Formula & Symmetry & Functional & Remark & Result & observed \\
\hline
Rb4PbO4 & P-1 & r²SCAN & - & high-frequency edge of the phonon DOS 565 cm^-1; highest zone-center longitudinal optical phonon frequency 565 cm^-1; arithmetic mean of the phonon frequencies 182 cm^-1; Debye temperature from the mean lattice vibrational frequency 349 K; largest phonon band gap 187 cm^-1; phonon zero-point energy E$_{ZP}$ 33.9 meV per atom & - \\
CuHg$_{2}$AlTe$_{4}$ & Pmn2$_{1}$, #31 & r2SCAN+rVV10 & - & high-frequency edge of the phonon DOS 316 cm^-1; highest zone-center longitudinal optical phonon frequency 316 cm^-1; arithmetic mean of the phonon frequencies 121 cm^-1; Debye temperature from the mean lattice vibrational frequency 232 K; largest phonon band gap 115 cm^-1; phonon zero-point energy E$_{ZP}$ 22.5 meV per atom & - \\
NdFeO3 & Pnma & r2SCAN+U & - & high-frequency edge of the phonon DOS 659 cm^-1; arithmetic mean of the phonon frequencies 319 cm^-1; Debye temperature from the mean lattice vibrational frequency 612 K; largest phonon band gap 54 cm^-1; phonon zero-point energy E$_{ZP}$ 59.4 meV per atom; specific heat capacity at constant volume c$_{V}$ (T = 298 K) 0.404 J g⁻¹ K⁻¹ & - \\
BaPt(AsO$_{4}$)$_{2}$ & P$\bar{3}$, #147 & r²SCAN & - & high-frequency edge of the phonon DOS 895 cm^-1; highest zone-center longitudinal optical phonon frequency 895 cm^-1; arithmetic mean of the phonon frequencies 389 cm^-1; Debye temperature from the mean lattice vibrational frequency 747 K; largest phonon band gap 198 cm^-1; phonon zero-point energy E$_{ZP}$ 72.4 meV per atom & - \\
CaAl2As2O7 & R32 & r²SCAN & - & high-frequency edge of the phonon DOS 1081 cm^-1; highest zone-center longitudinal optical phonon frequency 1081 cm^-1; arithmetic mean of the phonon frequencies 406 cm^-1; Debye temperature from the mean lattice vibrational frequency 778 K; largest phonon band gap 211 cm^-1; phonon zero-point energy E$_{ZP}$ 75.5 meV per atom & - \\
Ni$_{19}$Ge$_{12}$ & C2, #5 & r²SCAN & - & high-frequency edge of the phonon DOS 326 cm^-1; arithmetic mean of the phonon frequencies 180 cm^-1; Debye temperature from the mean lattice vibrational frequency 345 K; largest phonon band gap 0 cm^-1; phonon zero-point energy E$_{ZP}$ 33.5 meV per atom; specific heat capacity at constant volume c$_{V}$ (T = 298 K) 0.362 J g⁻¹ K⁻¹ & - \\
rock-salt PrN & - & r²SCAN & has imaginary modes; may be too low, without LO-TO splitting & high-frequency edge of the phonon DOS 529 cm^-1 & - \\
CaBe2As2 & P-3m1 & r²SCAN & - & high-frequency edge of the phonon DOS 509 cm^-1; highest zone-center longitudinal optical phonon frequency 501 cm^-1; arithmetic mean of the phonon frequencies 264 cm^-1; Debye temperature from the mean lattice vibrational frequency 506 K; largest phonon band gap 77 cm^-1; phonon zero-point energy E$_{ZP}$ 49.1 meV per atom & - \\
Cs$_{2}$ZrF$_{6}$ & P$\bar{3}$m1, #164 & r²SCAN & - & high-frequency edge of the phonon DOS 570 cm^-1; arithmetic mean of the phonon frequencies 204 cm^-1; Debye temperature from the mean lattice vibrational frequency 392 K; largest phonon band gap 209 cm^-1; phonon zero-point energy E$_{ZP}$ 38.0 meV per atom; specific heat capacity at constant volume c$_{V}$ (T = 298 K) 0.424 J g⁻¹ K⁻¹ & - \\
TbGa3 & P63/mmc & r²SCAN & - & high-frequency edge of the phonon DOS 209 cm^-1; arithmetic mean of the phonon frequencies 131 cm^-1; Debye temperature from the mean lattice vibrational frequency 251 K; largest phonon band gap 0 cm^-1; phonon zero-point energy E$_{ZP}$ 24.3 meV per atom; specific heat capacity at constant volume c$_{V}$ (T = 298 K) 0.261 J g⁻¹ K⁻¹ & - \\
Heusler YPd$_{2}$Pb & Fm$\bar{3}$m, #225 & r²SCAN & - & high-frequency edge of the phonon DOS 162 cm^-1; arithmetic mean of the phonon frequencies 89 cm^-1; Debye temperature from the mean lattice vibrational frequency 171 K; largest phonon band gap 35 cm^-1; phonon zero-point energy E$_{ZP}$ 16.6 meV per atom; specific heat capacity at constant volume c$_{V}$ (T = 298 K) 0.192 J g⁻¹ K⁻¹ & Debye temperature = 198 K (calorimetric, specific heat) \\
AuSb2O6 & P42/mnm & r²SCAN & has imaginary modes; may be too low, without LO-TO splitting & high-frequency edge of the phonon DOS 759 cm^-1 & - \\
WMo$_{2}$Te$_{2}$Se$_{2}$S$_{2}$ & P3m1, #156 & r2SCAN+rVV10 & has imaginary modes; may be too low, without LO-TO splitting & high-frequency edge of the phonon DOS 411 cm^-1 & - \\
orthorhombic perovskite CaIrO$_{3}$ & - & r²SCAN & may be too low, without LO-TO splitting & high-frequency edge of the phonon DOS 619 cm^-1 & - \\
antiperovskite Mn3PdN & Pm-3m & r²SCAN & - & high-frequency edge of the phonon DOS 613 cm^-1; arithmetic mean of the phonon frequencies 244 cm^-1; Debye temperature from the mean lattice vibrational frequency 468 K; largest phonon band gap 72 cm^-1; phonon zero-point energy E$_{ZP}$ 45.3 meV per atom; specific heat capacity at constant volume c$_{V}$ (T = 298 K) 0.380 J g⁻¹ K⁻¹ & - \\
SrTi$_{2}$O$_{5}$ & C2, #5 & r²SCAN & - & high-frequency edge of the phonon DOS 879 cm^-1; highest zone-center longitudinal optical phonon frequency 878 cm^-1; arithmetic mean of the phonon frequencies 360 cm^-1; Debye temperature from the mean lattice vibrational frequency 691 K; largest phonon band gap 0 cm^-1; phonon zero-point energy E$_{ZP}$ 66.9 meV per atom & - \\
Sr$_{2}$NiPtO$_{6}$ & Cm, #8 & r2SCAN+U & has imaginary modes; may be too low, without LO-TO splitting & high-frequency edge of the phonon DOS 698 cm^-1 & - \\
Ba$_{2}$Fe$_{2}$OSe$_{2}$F$_{2}$ & I4/mmm, #139 & r²SCAN & - & high-frequency edge of the phonon DOS 412 cm^-1; arithmetic mean of the phonon frequencies 171 cm^-1; Debye temperature from the mean lattice vibrational frequency 328 K; largest phonon band gap 14 cm^-1; phonon zero-point energy E$_{ZP}$ 31.8 meV per atom; specific heat capacity at constant volume c$_{V}$ (T = 298 K) 0.351 J g⁻¹ K⁻¹ & - \\
KNaTiO3 & C2/c & r²SCAN & - & high-frequency edge of the phonon DOS 866 cm^-1; highest zone-center longitudinal optical phonon frequency 866 cm^-1; arithmetic mean of the phonon frequencies 321 cm^-1; Debye temperature from the mean lattice vibrational frequency 617 K; largest phonon band gap 50 cm^-1; phonon zero-point energy E$_{ZP}$ 59.8 meV per atom & - \\
Zr$_{2}$N$_{2}$S & P$\bar{3}$m1, #164 & r²SCAN & - & high-frequency edge of the phonon DOS 704 cm^-1; highest zone-center longitudinal optical phonon frequency 690 cm^-1; arithmetic mean of the phonon frequencies 344 cm^-1; Debye temperature from the mean lattice vibrational frequency 660 K; largest phonon band gap 24 cm^-1; phonon zero-point energy E$_{ZP}$ 64.0 meV per atom & - \\
β1-Cu$_{3}$Al & - & r²SCAN & - & high-frequency edge of the phonon DOS 315 cm^-1; arithmetic mean of the phonon frequencies 185 cm^-1; Debye temperature from the mean lattice vibrational frequency 354 K; largest phonon band gap 74 cm^-1; phonon zero-point energy E$_{ZP}$ 34.3 meV per atom; specific heat capacity at constant volume c$_{V}$ (T = 298 K) 0.424 J g⁻¹ K⁻¹ & - \\
Ba$_{4}$Au$_{2}$AsP & P2/m, #10 & r2SCAN+rVV10 & - & high-frequency edge of the phonon DOS 224 cm^-1; highest zone-center longitudinal optical phonon frequency 224 cm^-1; arithmetic mean of the phonon frequencies 89 cm^-1; Debye temperature from the mean lattice vibrational frequency 171 K; largest phonon band gap 0 cm^-1; phonon zero-point energy E$_{ZP}$ 16.6 meV per atom & - \\
Cr$_{2}$(PO$_{4}$)(P$_{2}$O$_{7}$) & C2/c, #15 & r2SCAN+U & may be too low, without LO-TO splitting & high-frequency edge of the phonon DOS 1143 cm^-1 & - \\
PrCuS2 & P21/c & r²SCAN & - & high-frequency edge of the phonon DOS 315 cm^-1; highest zone-center longitudinal optical phonon frequency 315 cm^-1; arithmetic mean of the phonon frequencies 173 cm^-1; Debye temperature from the mean lattice vibrational frequency 333 K; largest phonon band gap 10 cm^-1; phonon zero-point energy E$_{ZP}$ 32.3 meV per atom & - \\
Sr$_{3}$Be$_{2}$O$_{5}$ & P2$_{1}$/c, #14 & r²SCAN & - & high-frequency edge of the phonon DOS 1074 cm^-1; highest zone-center longitudinal optical phonon frequency 1074 cm^-1; arithmetic mean of the phonon frequencies 384 cm^-1; Debye temperature from the mean lattice vibrational frequency 736 K; largest phonon band gap 205 cm^-1; phonon zero-point energy E$_{ZP}$ 71.3 meV per atom & - \\
BaNd$_{2}$NiO$_{5}$ & Immm, #71 & r2SCAN+U & - & high-frequency edge of the phonon DOS 723 cm^-1; highest zone-center longitudinal optical phonon frequency 723 cm^-1; arithmetic mean of the phonon frequencies 265 cm^-1; Debye temperature from the mean lattice vibrational frequency 508 K; largest phonon band gap 123 cm^-1; phonon zero-point energy E$_{ZP}$ 49.3 meV per atom & - \\
NdPd3S4 & Pm-3n, cubic & r²SCAN & - & high-frequency edge of the phonon DOS 353 cm^-1; arithmetic mean of the phonon frequencies 196 cm^-1; Debye temperature from the mean lattice vibrational frequency 376 K; largest phonon band gap 7 cm^-1; phonon zero-point energy E$_{ZP}$ 36.4 meV per atom; specific heat capacity at constant volume c$_{V}$ (T = 298 K) 0.308 J g⁻¹ K⁻¹ & - \\
Ba3CaSb2O9 & C2/c & r²SCAN & - & high-frequency edge of the phonon DOS 765 cm^-1; arithmetic mean of the phonon frequencies 303 cm^-1; Debye temperature from the mean lattice vibrational frequency 581 K; largest phonon band gap 63 cm^-1; phonon zero-point energy E$_{ZP}$ 56.3 meV per atom; specific heat capacity at constant volume c$_{V}$ (T = 298 K) 0.361 J g⁻¹ K⁻¹ & - \\
TiPdGe & P$\bar{6}$2m, #189 & r²SCAN & - & high-frequency edge of the phonon DOS 284 cm^-1; arithmetic mean of the phonon frequencies 174 cm^-1; Debye temperature from the mean lattice vibrational frequency 333 K; largest phonon band gap 0 cm^-1; phonon zero-point energy E$_{ZP}$ 32.3 meV per atom; specific heat capacity at constant volume c$_{V}$ (T = 298 K) 0.309 J g⁻¹ K⁻¹ & - \\
CoScTe & F$\bar{4}$3m, #216 & r²SCAN & - & high-frequency edge of the phonon DOS 285 cm^-1; highest zone-center longitudinal optical phonon frequency 284 cm^-1; arithmetic mean of the phonon frequencies 189 cm^-1; Debye temperature from the mean lattice vibrational frequency 363 K; largest phonon band gap 13 cm^-1; phonon zero-point energy E$_{ZP}$ 35.2 meV per atom & - \\
BaVN3 & Cmcm & r²SCAN & has imaginary modes; may be too low, without LO-TO splitting & high-frequency edge of the phonon DOS 1182 cm^-1 & - \\
Ni3In & P63/mmc & r²SCAN & - & high-frequency edge of the phonon DOS 267 cm^-1; arithmetic mean of the phonon frequencies 174 cm^-1; Debye temperature from the mean lattice vibrational frequency 333 K; largest phonon band gap 0 cm^-1; phonon zero-point energy E$_{ZP}$ 32.3 meV per atom; specific heat capacity at constant volume c$_{V}$ (T = 298 K) 0.322 J g⁻¹ K⁻¹ & Debye temperature = 297 K (single crystal, calorimetric, low-temperature specific heat) \\